AgLi3Ba4P4 (space group Imm2, orthorhombic) by r2SCAN (remark: doubtful) → orientationally averaged electronic relative permittivity εr,∞ 8.071, orientationally averaged refractive index in the long-wavelength limit 2.841
FeSr2O2F2 (space group I4/mmm, tetragonal), -2.4% uniaxial strain along [110] by r2SCAN → unit cell dimension a 3.960 angstrom, crystallographic density Dx 4.920 g/cm3, average nearest-neighbor distance 2.260 angstrom, minimum first-shell coordination distance d_min of F 2.470 angstrom, ⟨ε⊥⟩ 0.557 %
MgHgZn3S3Te2 (space group Cm) by MACE-MPA-0+D3(BJ) (machine-learned potential) → volume per atom 24.5 Å^3/atom
ZnRhZr2 (space group Fm-3m, cubic) by PET-OMAD-S (machine-learned potential) → G_Hill 14.60 GPa, VRH Young's modulus 42.31 GPa, elastic stiffness coefficient c11 149.5 GPa, elastic stiffness coefficient c12 131.1 GPa, elastic stiffness coefficient c44 19.86 GPa, Hill-averaged Poisson ratio 0.449
ordered Cd0.2Zn0.8Se (space group I-4m2, tetragonal), on the lattice of MgZn4Se5 by PBEsol (remark: without LO-TO splitting) → highest phonon wavenumber at q = 0 (without LO–TO splitting) 238 1/cm
chalcopyrite magnesium germanium arsenide by evGW0@r²SCAN → calculated energy band gap 1.75 eV
Al2Ni4ZrY (space group P-6m2, hexagonal) by HSE06 → E_f -0.63 eV per atom
In4AlSb3P2 (space group Cm) by r2SCAN → volume per atom 29.9 Å^3/atom
HfCu5Al (space group P4/mmm) by PBEsol → D(E) averaged from about 0.2 eV below to about 0.2 eV above EF 0.343 states/eV per atom, elastic stiffness coefficient c11 217.3 GPa, elastic stiffness coefficient c12 43.71 GPa, elastic stiffness coefficient c13 125.0 GPa, elastic stiffness coefficient c33 157.2 GPa, elastic stiffness coefficient c44 -3.25 GPa
InTl2KF4 (space group Pm, monoclinic) by r2SCAN → volume per atom 21.2 Å^3/atom
InCd2AgSe4 (space group I-42m, tetragonal) by r2SCAN → unit cell dimension a 6.148 angstrom, c-axis length 12.05 angstrom, crystallographic density Dx 5.567 g/cm3, average nearest-neighbor distance 2.624 angstrom
Ga4Cu2Fe (space group I4/mmm, tetragonal), -1% biaxial strain in the (100) plane by SG4 → volume per atom 13.6 Å^3/atom
Al4SeS5 (space group Cm) by r²SCAN+D4 (remark: doubtful: it includes the strain energy of another functional's geometry) → E_f -1.24 eV per atom
CaSrBa2S4 (space group P2/m, monoclinic), +0.75% uniaxial strain along [100] by PBEsol → strain energy 0.316 meV/atom, uniaxial stress (+ tensile, − compressive) 0.483 GPa
ilmenite-type zinc metatitanate (space group R-3, rhombohedral) by PBEsol → εs 26.1; vs experimental value: static permittivity = 19 (microwave dielectric resonator)
AgKRbP (space group P2_1/m, monoclinic) by N12 → G_Hill 9.68 GPa, VRH Young's modulus 25.22 GPa, Hill-averaged Poisson ratio 0.303, vL (polycrystal) 3.026 km/s, transverse elastic wave velocity in the polycrystal 1.609 km/s, elastic Debye temperature θD 173.7 K
Cu4ScMg (space group F-43m, cubic), -2% uniaxial strain along [111] by HSE06 → D(E) averaged from about 0.2 eV below to about 0.2 eV above EF 0.422 states/eV per atom, strain energy 3.012 meV/atom, uniaxial stress (+ tensile, − compressive) -3.292 GPa
Li4Na2PSb (space group Pmm2, orthorhombic) by PBEsol+D4 (remark: doubtful: it relaxed to a cell whose proportions differ from the given one's by over 8%) → εs 14.1
AlIrTa (space group I4mm, tetragonal) by SOGGA → volume per atom 15.0 Å^3/atom
Y4Te3Se2S2 (space group C2, monoclinic) by TM (remark: doubtful: the cell and its end members may not have kept one structure) → energy of mixing ΔE_mix (reference states: Y4Te3S4 and Y4Te3Se4, both in space group C2/m) 12.32 meV/atom
RbCsSe (space group F-43m, cubic) by SevenNet-0 (machine-learned potential) → volume per atom 48.5 Å^3/atom
PdPbF6 (space group R-3), -2% biaxial strain in the (0001) plane by r2SCAN → strain energy 1.164 meV/atom, mean in-plane normal stress in the tension-positive convention -0.649 GPa
Zn3Ir2 (space group P-3m1, trigonal) by PBEsol → bulk modulus B0 161 GPa
Hg3ZnSTe3 (space group R3m) by MACE-MPA-0 (machine-learned potential) → E_f -0.23 eV per atom
kutnohorite MnCaC2O6 by PBEsol → net magnetization 0.50 μ_B/atom
AgCuAl4 (space group P4/mmm) by HSE06 → D(E) averaged from about 0.4 eV below to about 0.4 eV above EF 0.228 states/eV per atom
InKSe2 (space group I-4m2, tetragonal) by rev-vdW-DF2 → calculated energy band gap 0.73 eV; vs experimental value: InKSe2 (C2/c): optical gap = 2.71 eV (at an unstated temperature, from a Tauc plot of absorption, on a film)
AlCd3ScO6 (space group R3m, rhombohedral), at 4 GPa by evGW@r²SCAN → calculated Eg^dir 2.464 eV
SnCu5 (space group R32, rhombohedral) by LDA → volume per atom 12.6 Å^3/atom
2H-copper aluminum oxide (space group P6_3/mmc, hexagonal), -2.4% biaxial strain in the (11-20) plane by MACE-MPA-0+D3(BJ) (machine-learned potential) → volume per atom 9.8 Å^3/atom; vs experimental value: unstrained CuAlO2 (P63/mmc): volume = 9.99 Å³/atom (diffraction)
Ga2In2Sb3As (space group P3m1, trigonal), -1.5% biaxial strain in the (0001) plane by MS-PBEl → volume per atom 30.1 Å^3/atom
BiMgRb (space group P4/nmm, tetragonal) by PBEsol → elastic Debye temperature θD 160.2 K